Computed values

SevenNet-l3i5 (machine-learned potential) predicts that SnGe₂SiO₈ [P2] has a lowest zone-center optical phonon frequency (negative if imaginary) of 153.3 1/cm.
PBE+D3(BJ) gives ZnCl₂ [R3̄m] a lowest zone-center optical phonon frequency (negative if imaginary) of 119.6 1/cm and an average ε∞ of 3.562.
AM05 gives Cd2SeTe [R3m] a lowest zone-center optical phonon frequency (negative if imaginary) of 32.33 1/cm.
DFT-LDA predicts that YAl₃O₆ [R3] (-2.4% [0001] uniaxial strain) has a lowest zone-center optical phonon frequency (negative if imaginary) of 162.7 1/cm.
MACE-MPA-0 (machine-learned potential) predicts that a 2D sheet of BiSbSTe₂ has a lowest zone-center optical phonon frequency (negative if imaginary) of 39.72 1/cm.
PET-OMAD-S (machine-learned potential) predicts that ZrTiSi₂ [Pmmm] has a lowest zone-center optical phonon frequency (negative if imaginary) of 95.02 1/cm.
PET-OMat-S (machine-learned potential) predicts that Ti₂AgAl₅ [P2] has a lowest zone-center optical phonon frequency (negative if imaginary) of 54.10 1/cm.
DFT (PBE) predicts that Sn₂SSe [R3̄m] has a lowest zone-center optical phonon frequency (negative if imaginary) of 19.97 1/cm.
DFT (PBEsol) gives Li₂MnN₂ [P3̄m1] (-1.5% [11̄00] uniaxial strain) a lowest zone-center optical phonon frequency (negative if imaginary) of 312.0 1/cm.
r2SCAN meta-GGA gives RbN2 [I4/mmm] (+0.75% biaxial strain in the (100) plane) a lowest zone-center optical phonon frequency (negative if imaginary) of 171.8 1/cm.
PET-OMAD-S (machine-learned potential) gives K₂CuAs [Cmcm] (biaxially strained by -1.5% in the (001) plane) a lowest zone-center optical phonon frequency (negative if imaginary) of 50.99 1/cm.
Tersoff (force field) predicts that Ge5Si3 [P3m1] (+1.2% uniaxial strain along [1-100]) has a lowest zone-center optical phonon frequency (negative if imaginary) of 72.84 1/cm.
DFT (PBE) predicts that LiTl2InF6 [Fm-3m] (-1% uniaxial strain along [001]) has a lowest zone-center optical phonon frequency (negative if imaginary) of 44.18 1/cm, an average ε∞ of 3.074, a mean long-wavelength refractive index of 1.753 and a ne − no of 0.003.
PET-OMat-S (machine-learned potential) gives AlBNP [P3m1] (on the lattice of GaBNP) a lowest zone-center optical phonon frequency (negative if imaginary) of 175.5 1/cm.
DFT (PBEsol) gives rhombohedral LaAlO₃ a lowest zone-center optical phonon frequency (negative if imaginary) of 25.85 1/cm, an average ε∞ of 4.756, a mean long-wavelength refractive index of 2.181 and a ne − no of -0.019. Experiment gives LaAlO3 (R-3c) an electronic permittivity of 4.51 (perovskite, single crystal, FTIR reflectivity with factorized TO-LO fit) and a refractive index of 2 (single crystal, at 611 nm).
MACE-MPA-0 (machine-learned potential) gives Sc2InAl2N5 [R-3m] (+1% uniaxial strain along [0001]) a lowest zone-center optical phonon frequency (negative if imaginary) of 93.65 1/cm.
DFT (PBE) predicts that Ca₂Sc₂CAs₂ [P6̄m2] (+1.2% [0001] uniaxial strain) has a lowest zone-center optical phonon frequency (negative if imaginary) of 74.76 1/cm.
SevenNet-0+D3(BJ) (machine-learned potential) gives VOCl [Pmmn] (+2.25% biaxial strain in the (001) plane) a lowest zone-center optical phonon frequency (negative if imaginary) of 60.80 1/cm.
SevenNet-0 (machine-learned potential) gives InAlO₃ [R3] a lowest zone-center optical phonon frequency (negative if imaginary) of 103.8 1/cm.
DFT (PBEsol) gives tetragonal BaTiO3 [P4mm] (-0.75% biaxial strain in the (100) plane) a lowest zone-center optical phonon frequency (negative if imaginary) of -150.4 1/cm, an average ε∞ of 6.372 and a mean long-wavelength refractive index of 2.524. In the lab, unstrained BaTiO3 (P4mm) shows a refractive index of 2.4 (average). In the lab, unstrained BaTiO3 (tetragonal perovskite, P4mm) shows an electronic permittivity of 5.3 (single crystal, ellipsometry).
PBE+D3(BJ) gives CuPt-ordered InGaSb₂ (P = 4 GPa) a lowest zone-center optical phonon frequency (negative if imaginary) of 22.99 1/cm.
PET-OMat-S (machine-learned potential) gives YCd₃ [Fm3̄m] (P = 3 GPa) a lowest zone-center optical phonon frequency (negative if imaginary) of 104.4 1/cm.
DFT (PBE) gives purple plague (AuAl₂) [Fm3̄m] (-1.6% [001] uniaxial strain) a lowest zone-center optical phonon frequency (negative if imaginary) of 218.2 1/cm.
PET-MAD-S 1.6+D3(BJ) (machine-learned potential) gives Rb₅PF₂ [P4/mmm] a lowest zone-center optical phonon frequency (negative if imaginary) of 39.16 1/cm.
DFT (PBE) predicts that Ba₂Si₃ [Imm2] has a lowest zone-center optical phonon frequency (negative if imaginary) of 70.38 1/cm.
DFT (PBEsol) gives HfO2 [P42/nmc] (+2% uniaxial strain along [001], other dimensions held) a lowest zone-center optical phonon frequency (negative if imaginary) of 73.33 1/cm.
CHGNet 0.3.0 (machine-learned potential) gives 2H-LiNbS₂ (-2.4% [112̄0] uniaxial strain) a lowest zone-center optical phonon frequency (negative if imaginary) of 34.19 1/cm.
SevenNet-l3i5 (machine-learned potential) predicts that La₂SiGe [Pmn2₁] has a lowest zone-center optical phonon frequency (negative if imaginary) of 65.19 1/cm.
DFT (PBE) gives SiGe [R3̄m] a lowest zone-center optical phonon frequency (negative if imaginary) of 86.04 1/cm.
PBE+D3(BJ) predicts that InAs [P63/mmc] has a lowest zone-center optical phonon frequency (negative if imaginary) of 76.36 1/cm.
DFT (PBEsol) gives AgAu₂Pt [F4̄3m] a lowest zone-center optical phonon frequency (negative if imaginary) of 95.10 1/cm.
PW91 gives LuPdGe [P6₃mc] a lowest zone-center optical phonon frequency (negative if imaginary) of 71.91 1/cm.